Simulation summary

formula & symmetry & system & method & remark & result & experimental value \\
\hline
Ba2N & R-3m & - & r2SCAN+D3 & - & E_f -0.63 eV atom⁻¹ & - \\
triclinic BaF6Pb & P1 & - & r2SCAN+rVV10 & - & pressure coefficient of the mean refractive index 12.12 10⁻³ per GPa; maximum stress-optic constant C 11.6 per TPa; maximum M_2 (longitudinal acoustic mode) 10.35 10⁻¹⁵ s³/kg; Brillouin figure (n⁷p²/ρv)_max 107 10⁻⁹ m² s/kg & - \\
rhombohedral NaNbO3 & R3c & - & HSE06 & - & calculated E_g^dir 4.30 eV & NaNbO3 (Pbcm): smallest direct gap = 4.45 eV (295 K, spectroscopic ellipsometry) \\
tetragonal Os2P2Sr & I4/mmm & - & r²SCAN & - & density 9.41 g/cc; ΔE vs. competing phases -73 meV/atom; cohesive energy 5.72 eV atom⁻¹; density of states at the Fermi level 0.35 per eV per atom & - \\
hexagonal ISeTa & P6_3mc & - & r2SCAN+rVV10 & - & net spin moment 0.00 Bohr magnetons per atom & - \\
rhombohedral ScSiTe3 & R-3 & - & r2SCAN+rVV10 & - & density 4.96 g/cc; ΔE vs. competing phases -47 meV/atom; cohesive energy 4.11 eV atom⁻¹ & - \\
hexagonal As2Hg3S12W7 & P-6 & - & HSE06 & - & calculated E_g 1.65 eV & - \\
UO3 & Pm-3m & - & r2SCAN+rVV10 & - & calculated E_g 1.84 eV & band gap = 2.17 eV (experimental value quoted from Idriss) \\
orthorhombic B2CaO4 & Pbcn & - & HSE06 & - & high-frequency dielectric constant 2.61; wavenumber of the lowest optical phonon at the Γ point 75 1/cm; highest Γ-point phonon frequency including LO–TO splitting 1623 1/cm & - \\
monoclinic BaSe2 & C2/c & - & r2SCAN+rVV10 & - & density 4.96 g/cc; ΔE vs. competing phases 11 meV/atom; cohesive energy 4.18 eV atom⁻¹ & density = 4.94 g/cm³ (ThC2 type, X-ray diffraction) \\
monoclinic MoO6RbV & Cc & - & r²SCAN & - & high-frequency dielectric constant 4.60; lowest optic-mode frequency ω_opt,min 51 1/cm; highest Γ-point phonon frequency including LO–TO splitting 969 1/cm; maximum refractive index n over all polarization directions 2.23; maximum principal-axis Born charge Z* for Mo 10.02 e & - \\
tetragonal AcAgBi2 & P4/nmm & - & r2SCAN+rVV10 & - & volume per atom 30.0 Å³/atom & - \\
BaGe2S5 & Fd-3m & - & r2SCAN+rVV10 & - & calculated Kane parameter E_p for the transition across the lowest direct bandgap 0.00 eV & - \\
rhombohedral Ir3Se8 & R-3 & - & r²SCAN & - & reflectance R at λ = 633 nm 43 %; plasmonic figure of merit −ε′/ε″ at 633 nm 0.00; variation of reflectance R with polarisation at 633 nm 9 points & - \\
tetragonal NbNi4 & I4/m & - & GGA-PBE & - & minimum directional plasma frequency 2.77 eV; maximum directional plasma frequency ω_p,max 2.84 eV; v_F (rms) 1.72 10⁵ m/s; ρλ figure of merit 12.2 10⁻¹⁶ Ω m²; ρλ along the best axis 11.4 10⁻¹⁶ Ω m²; worst-axis ρλ product 12.7 10⁻¹⁶ Ω m² & - \\
orthorhombic K2Pd3Te4 & Fddd & temperature: 300 & Boltzmann equation in PET-OMAD, on a structure that the potential relaxed and DFT didn't & - & relative coherence contribution to the lattice thermal conductivity at 300 K (BTE, machine-learned potential) 29 %; relative contribution of four-phonon processes to the scattering of heat-carrying modes at 300 K, from the Boltzmann transport equation with a machine-learned potential 22 %; Λ at κ_cum/κ_L = 0.5 (MLP-based phonon BTE, 300 K) 5.3 nm & - \\
orthorhombic Bi2CN2O2 & Cmce & - & r2SCAN, of the electrons alone, at long wavelengths & - & birefringence magnitude 0.301; real part of the refractive index 2.620 & - \\
cubic CuPt3Sc2Zr2 & Pn-3m & - & r2SCAN, for the best-conducting or the mean polarisation & above a zero of ε1 at 2.61 eV that is too damped to count & lowest plasmon excitation energy (polarization-averaged or polarized along the best-conducting direction) 13.18 eV & - \\
TlSb(PO4)2 & P-3 & - & r²SCAN & - & density 4.89 g/cc; ΔE vs. competing phases -24 meV/atom; cohesive energy 4.83 eV atom⁻¹ & - \\
rhombohedral Cl6IrTl & R-3 & - & rev-vdW-DF2 & - & volume per atom 23.6 Å³/atom & - \\
cubic Cu4S4Ti & P-43m & temperature: 300 & Boltzmann equation in r2SCAN & - & average κ_L (r2SCAN, 300 K) 4.2 W/(m K); worst-direction phonon thermal conductivity k_ph at 300 K (Boltzmann transport, r2SCAN) 4.23 W/(m K); lattice thermal conductivity anisotropy ratio κ_max/κ_min at 300 K (BTE, r2SCAN) 1.00; mean relative spectral width of the phonon modes at 300 K from Boltzmann transport theory at the r²SCAN level 4.6 %; r2SCAN BTE coherent share of κ_lat at 300 K 4 % & - \\
hexagonal BiHgLi6 & P-6m2 & - & r2SCAN+rVV10 & - & solar absorption efficiency of a flat surface 58 %; plasmonic figure of merit −ε′/ε″ at 555 nm 0.00; reflectance R at λ = 555 nm 33 %; visible light transmittance of a film 10 nm thick 49 %; variation of reflectance R with polarisation at 555 nm 8 points; middle principal plasma frequency normalised by the highest 1 & - \\
monoclinic AlBr3 & C2/m & - & r2SCAN+rVV10 & - & density 4.12 g/cc; ΔE vs. competing phases -353 meV/atom; cohesive energy 3.29 eV atom⁻¹ & AlBr3 (P21/c): density = 3.2 g/cm³ (given as relative density), cohesive energy = 2.95 eV per atom (heats of formation) \\
1T-CNb2S2 & - & - & r2SCAN+rVV10 & - & E_f -1.05 eV atom⁻¹ & - \\